PBE run on LaYScAlO6 [R3], Ba substituting for La, 1 in 4 finished: net spin magnetization integrated over the cell = 0.927 μ_B, maximum site-projected spin moment = 0.083 μ_B
PBEsol run on Al3AsPSb [C2221, No. 20] finished: crystallographic density Dx = 3.559 g/cm^3, avg. NN distance rNN = 2.450 Å, a-axis lattice constant = 5.772 Å, lattice constant b = 17.29 Å, c = 5.771 Å, average distance d_avg from As to the 4 nearest atoms = 2.486 Å
PBE run on CHf2N [R-3m, No. 166] finished: calculated band-gap energy = 0.00 eV
PBEsol run on beta-NaS [P63/mmc] finished: atomic volume = 21.6 Å3/atom; vs measured: NaS (R-3m): volume 26.23 Å³/atom (diffraction)
vdW-DF run on silver aluminum ditelluride [I-42d, No. 122], Hg_Ag center, 12.5% Hg doping finished: calculated E_LUMO − E_HOMO = 0.000 eV
PBE run on Na2TaNbO6 [R3] finished: formation enthalpy = -2.71 eV/atom
PBEsol run on aluminium arsenide [Imm2, No. 44], Zn_Al center, -1.5% (110) epitaxial strain, dopant fraction 1/16 finished: a-axis lattice constant = 3.957 Å, lattice constant b = 4.058 Å, c = 5.596 Å, average distance from the dopant site to its 4 nearest neighbors = 2.424 Å, atomic volume change ΔΩ/Ω0 = -0.007 %
PBEsol run on FeTi [Pm-3m, No. 221] finished: a-axis lattice constant = 2.913 Å, crystallographic density Dx = 6.969 g/cm^3, avg. NN distance rNN = 2.523 Å, average distance d_avg from Fe to the 8 nearest atoms = 2.523 Å; vs measured: a = 2.97 Å (A2, probably ordered as B2 type), density 6.5 g/cm³ (CsCl type)